1. orthorhombic PdCu5Zn6 (Cmmm): HSE06 (remark: doubtful: it includes the strain energy of another functional's geometry) formation energy -0.2 eV/atom
2. hexagonal TiNbSi (P-62m), (10-10) surface, 17.6 Å film: PBEsol work function 4.2 eV
3. tetragonal Co5Ni3 (I-4m2): vdW-DF2 density of states within about 0.4 eV of the Fermi level 1.149 states/eV per atom, spin polarisation near the Fermi level -57.73 %, largest spin moment on one atom 1.608 μB
4. triclinic Zr6NiSi5 (P-1), far pair: HSE06 (remark: doubtful: it includes the strain energy of another functional's geometry) interaction energy of the pair (negative for attraction) 0.170 eV
5. tetragonal YNpSb2 (P4/mmm): PBEsol lowest optical phonon at the zone centre (negative if imaginary) 57.09 cm⁻¹
6. Nowotny–Juza LiZnAs: PET-OMAD-S (machine-learned potential) volume 17 Å³/atom
7. alpha-RuP4 (P2_1/c), (010) surface, 7.0 Å film: EV93 electron affinity 4.6 eV
8. monoclinic ordered SrScAgTe0.5Se2.5 (Cm): r2SCAN+rVV10 hole mass (harmonic mean over directions) 0.761 m_e
9. C1b MnRhSb, (110) surface, 10.6 Å film: HSE06 density of states within about 0.2 eV of the Fermi level 0.431 states/eV per atom, spin polarisation near the Fermi level 3.56 %, largest spin moment on one atom 4.435 μB
10. MoReS3Te (Pmn21), sheet, 2 layers: MS-B86bl (remark: doubtful: the differences between the cells may be largely numerical noise or rounding) density of states within about 0.2 eV of the Fermi level 0.595 states/eV per atom
11. tetragonal CaMnNiP2 (I-4m2), (100) surface, 7.5 Å film: MACE-MPA-0 (machine-learned potential) surface energy 1.3 J/m2
12. tetragonal RuRh2Pt (I4/mmm), Zn atom occupying a Pt lattice site, 20% Zn: PBEsol density of states within about 0.4 eV of the Fermi level 1.071 states/eV per atom
13. Ni2CuAgIn2 (Amm2): SG4 density of states within about 0.4 eV of the Fermi level 0.448 states/eV per atom
14. ZrCo5NiSi6 (Cmm2): LDA (remark: doubtful: it includes the strain energy of another functional's geometry) energy of mixing from ZrCo6Si6 and ZrNi6Si6 in the P6/mmm structure 3.639 meV/atom
15. cubic ReAl12 (Im-3), In atom occupying an Al lattice site, 4.17% In: r2SCAN lattice constant a 7.537 Å, mean distance from the doped site to its 11 nearest neighbours 2.879 Å, change in volume per atom 2.238 %
16. rhombohedral Mg2Pb2SnS5 (R3m), (11-20) surface, 3.9 Å film: PBEsol surface energy 0.3 J/m2
17. orthorhombic Li5ReN4 (Pmmn), (010) surface, 13.4 Å film: LDA computed band gap 2.5 eV
18. monoclinic PdAgO2 (C2/m), (100) surface, 11.5 Å film: HSE06 computed smallest direct gap 1.621 eV
19. Heusler TiCu2Al, (110) surface, 8.4 Å film: r2SCAN density of states within about 0.2 eV of the Fermi level 0.590 states/eV per atom
20. D024 TiPt3 (P63/mmc): r2SCAN+D3(BJ)-ATM (remark: doubtful: the average over energy may be far from the value at the Fermi level itself, and can even change the other way) density of states within about 0.4 eV of the Fermi level 0.501 states/eV per atom
21. tetragonal Sc9ZrAl2 (P4/mmm), Ge atom occupying an Al lattice site, 1 in 4: r2SCAN lattice constant a 4.444 Å, lattice constant c 13.61 Å, mean distance from the doped site to its 12 nearest neighbours 3.136 Å, change in volume per atom -0.918 %
22. CaLa2Ir (R-3m), (11-20) surface, 6.2 Å film: PET-OMAD-S (machine-learned potential) surface energy 0.8 J/m2
23. InSb3S2Te4 (P1): PET-OMat-S (machine-learned potential) (remark: doubtful: it includes the strain energy of another functional's geometry) formation energy -0.2 eV/atom
24. tetragonal Pt2Pd9Ag (P4/mmm), neutral Ag on the Pd site (site 4 of 4), 24-atom cell, from the pure elements: HSE06 (remark: doubtful: it includes the strain energy of another functional's geometry) formation energy -0.1 eV
25. orthorhombic ordered Mg0.2Hg0.4Zn0.4Te (Imm2), (100) surface, 8.9 Å film: HISS computed smallest direct gap 1.975 eV
26. orthorhombic Ta4NbMo3 (Pmmm), neutral Mo on the Ta site (next to 4 Mo and 4 Nb), 32-atom cell, from the pure elements: HSE06 (remark: doubtful: it includes the strain energy of another functional's geometry) formation energy -0.2 eV
27. cubic CuMn2S4 (Fd-3m), N atom occupying a S lattice site, 6.25% N: PBEsol lattice constant a 9.460 Å, mean distance from the doped site to its 4 nearest neighbours 1.953 Å, change in volume per atom -2.494 %
28. monoclinic Ta3Te2Se4 (Cm): BEEF-vdW formation energy -0.6 eV/atom
29. Ta3WMo8 (P1), neutral Mo vacancy (site 7 of 8), 24-atom cell, from the pure elements: PET-OMat-S (machine-learned potential) formation energy 3.6 eV
30. Na3HoCl6 (P21/c): PBEsol volume 25 Å³/atom [experiment: volume = 25.39 Å³/atom (293 K, diffraction)]
31. monoclinic ordered In0.2Ga0.8As0.8Sb0.2 (Cm), neutral In on the As site (site 2 of 4), 30-atom cell, from the pure elements: rVV10 (remark: doubtful: it includes the strain energy of another functional's geometry) formation energy 2.2 eV
32. tetragonal K4Ru2OCl10 (I4/mmm): HSE06 computed widest gap near the Fermi level 1.744 eV, computed gap between filled and empty levels 1.744 eV